Simulation summary

Formula & Symmetry & System & Method & Volume per atom [A^3/atom] & experiment \\
\hline
orthorhombic O8 Si3 Sn1 & Cmmm & - & rigid-ion Morse (force field) & 9 & - \\
monoclinic B4 Fe3 Ni1 & Pm & biaxially strained by +2.4% in the (010) plane & PET-OMat-S (machine-learned potential) & 8 & - \\
rhombohedral Bi2 Mn3 Zr3 & R32 & collinear AFM, moments changing sign from one (0001) plane to the next & PBE & 20 & - \\
rhombohedral Ni1 Pt1 Se2 & R3m & - & LDA & 17 & - \\
Ti3IrSi4 & Pm & -1.5% uniaxial strain along [100] & r2SCAN+D3(BJ)-ATM & 14 & - \\
tetragonal Al1 Ga1 Se4 Zn1 & I$\bar{4}$ & pressurized to 0.5 GPa & LDA & 23 & - \\
orthorhombic Ga1 In1 P1 Sb1 & Pmm2 & biaxially strained by +2.4% in the (100) plane & vdW-DF-cx & 29 & - \\
FePt3 & P4/mmm & - & MEAM (force field) & 14 & FePt3 (Pm-3m): volume = 14.42 Å³/atom (diffraction) \\